{"formula": "In3V3N8", "sg": "Pm, No. 6", "case": "(001) biaxial strain, ε = +2.4%", "xc": "LDA", "calculated energy band gap [eV]": 1.10}
{"formula": "HfW2TaO8", "sg": "P2/m, No. 10", "xc": "BLYP", "density of states within about 0.4 eV of the Fermi energy [states/eV per atom]": 0.483}
{"formula": "MoMnN", "sg": "I-4m2", "xc": "MACE-MPA-0 (machine-learned potential)", "bulk modulus [GPa]": 156}
{"formula": "Na2SiO3", "sg": "Cmc21, No. 36", "xc": "HSE06@PBE", "calculated energy band gap [eV]": 5.68}
{"formula": "Si", "sg": "I-43m, No. 217", "case": "at 0.5 gigapascals", "xc": "SCC-DFTB (tight binding)", "remark": "doubtful", "electron effective mass [m_e]": 0.65, "observed": "Si (phase not stated) at ambient pressure: electron mass = 0.19 m_e (light electrons (smaller of two masses))"}
{"formula": "Na7LiB4O10", "sg": "P1, No. 1", "case": "(001) biaxial strain, ε = -1%", "xc": "PBE", "longest Li–X distance (X = first-shell neighbor) [angstrom]": 2.222, "lattice strain Δd/d0 of the (001) planes [%]": 0.943}
{"formula": "KNbO3", "sg": "Pm-3m", "case": "+1.2% uniaxial strain along [111]", "xc": "PBEsol", "E(ε) − E(0) [meV atom⁻¹]": 1.286, "uniaxial tensile stress (negative in compression) [GPa]": 2.908}
{"formula": "HfTaSi2", "sg": "Cmmm, No. 65", "xc": "PBEsol", "density of states within about 0.2 eV of the Fermi energy [states/eV per atom]": 0.497, "avg. Fermi velocity vF [10⁵ m/s]": 5.252}
{"formula": "Cd2SeTe", "sg": "P-4m2", "xc": "PET-OMat-S (machine-learned potential)", "heat of formation [eV/atom]": -0.53}
{"formula": "HgBe3S4", "sg": "Cm, No. 8", "xc": "SevenNet-0 (machine-learned potential)", "bulk modulus [GPa]": 67}
{"formula": "Mn2FeTe3", "sg": "R32, No. 155", "case": "(0001) biaxial strain, ε = -1.5%", "xc": "LDA", "density of states within about 0.4 eV of the Fermi energy [states/eV per atom]": 1.154, "electron spin polarization in an energy window around EF [%]": -43.83, "maximum site-projected spin moment [Bohr magnetons]": 3.413}
{"formula": "SnSi5C6", "sg": "Cm", "case": "-3.6% biaxial strain in the (001) plane", "xc": "r²SCAN", "longest Sn–X distance (X = first-shell neighbor) [angstrom]": 2.110, "lattice strain Δd/d0 of the (001) planes [%]": 1.705}
{"formula": "Ga3AlAs2Bi2", "sg": "Cm, No. 8", "xc": "SevenNet-0 (machine-learned potential)", "GH [GPa]": 15.50, "aggregate Young's modulus Y (VRH) [GPa]": 41.40, "isotropic Poisson ratio (VRH)": 0.336, "polycrystalline longitudinal sound velocity [km s⁻¹]": 3.253, "shear sound speed (polycrystalline) [km s⁻¹]": 1.617, "Debye temperature from elastic constants [K]": 177.6}
{"formula": "Ag2InGaTe4", "sg": "Fmm2", "case": "+1.2% uniaxial strain along [010]", "xc": "PET-OMAD-S (machine-learned potential)", "volume per atom [Å³ per atom]": 31.7}
{"formula": "InGa2AlP4", "sg": "Pm, No. 6", "xc": "rSCAN", "calculated Eg (direct) [eV]": 1.664}
{"formula": "NaGdS2", "sg": "R-3m, No. 166", "xc": "r²SCAN", "calculated energy band gap [eV]": 2.20, "observed": "NaGdS2 (R-3m): band gap = 3.76 eV (doped, band edge in photoluminescence excitation)"}
{"formula": "NaCuRe2O8", "sg": "I-4", "xc": "SevenNet-l3i5 (machine-learned potential)", "volume per atom [Å³ per atom]": 15.4}
{"formula": "cubic antiperovskite Ba3NAs", "case": "under uniaxial strain of +1% in the [111] direction, other dimensions fixed", "xc": "LDA", "E(ε) − E(0) [meV atom⁻¹]": 0.741, "uniaxial tensile stress (negative in compression) [GPa]": 0.776}
{"formula": "zinc-blende AlP", "sg": "F-43m", "xc": "PBE", "theoretical density [g/cc]": 2.304, "⟨dNN⟩ [angstrom]": 2.385, "lattice parameter a [angstrom]": 5.508, "Al-site bond length averaged over the 4 nearest neighbours [angstrom]": 2.385, "observed": "density = 2.4 g/cm³ (cubic, 300 K), a = 5.451 Å (sphalerite, 298 K)"}
{"formula": "In3AlO6", "sg": "Cm, No. 8", "case": "at 4 gigapascals", "xc": "PET-OMAD-S+D3(BJ) (machine-learned potential)", "volume per atom [Å³ per atom]": 12.1}
{"formula": "Ca2ZrTiO6", "sg": "P4/mmm, No. 123", "xc": "SevenNet-l3i5 (machine-learned potential)", "remark": "without LO-TO splitting", "highest phonon wavenumber at q = 0 (without LO–TO splitting) [cm^-1]": 832}
{"formula": "Ru7Co", "sg": "Amm2, No. 38", "xc": "GFN1-xTB (tight binding)", "GH [GPa]": 121.6, "aggregate Young's modulus Y (VRH) [GPa]": 307.6}
{"formula": "Ni3Pd", "sg": "Fm-3m, No. 225", "xc": "PBE", "lattice parameter a [angstrom]": 5.803, "theoretical density [g/cc]": 9.601, "⟨dNN⟩ [angstrom]": 2.513, "smallest first-neighbour distance of nickel [angstrom]": 2.513, "longest Ni–X distance (X = first-shell neighbor) [angstrom]": 2.513}
{"formula": "MnZnO3", "sg": "R32, No. 155", "case": "(0001) biaxial strain, ε = -1.5%", "xc": "PET-OMat-S (machine-learned potential)", "volume per atom [Å³ per atom]": 10.0}
{"formula": "CaZn2Cu3", "sg": "Cmmm, No. 65", "case": "+3% [100] uniaxial strain", "xc": "PBE", "calculated energy band gap [eV]": 0.00}
{"formula": "TiTaC2", "sg": "P4/mmm, No. 123", "case": "+1% [100] uniaxial strain", "xc": "WC", "density of states within about 0.2 eV of the Fermi energy [states/eV per atom]": 0.298, "avg. Fermi velocity vF [10⁵ m/s]": 6.832}
{"formula": "MgHg3S3Se", "sg": "Pm, No. 6", "case": "(001) biaxial strain, ε = -1%", "xc": "SevenNet-0 (machine-learned potential)", "volume per atom [Å³ per atom]": 26.8}
{"formula": "Cr7Ag6O14", "sg": "R-3, No. 148", "xc": "r²SCAN", "magnetic moment per atom [μB per atom]": 0.74}
{"formula": "Cr3TaCN3", "sg": "P3m1, No. 156", "case": "-0.8% [0001] uniaxial strain", "xc": "PET-MAD-S 1.6 (machine-learned potential)", "remark": "without LO-TO splitting", "highest phonon wavenumber at q = 0 (without LO–TO splitting) [cm^-1]": 728}
{"formula": "RuNiGe4", "sg": "R-3m, No. 166", "case": "(11-20) biaxial strain, ε = +3%", "xc": "PBEsol", "volume per atom [Å³ per atom]": 16.1}
{"formula": "L11 NiCu", "sg": "R-3m", "case": "-1.2% biaxial strain in the (0001) plane", "xc": "r²SCAN", "remark": "doubtful", "magnetic moment per atom [μB per atom]": 0.14}
{"formula": "Bi2IrAlO6", "sg": "P4/mmm, No. 123", "xc": "r²SCAN", "heat of formation [eV/atom]": -1.36}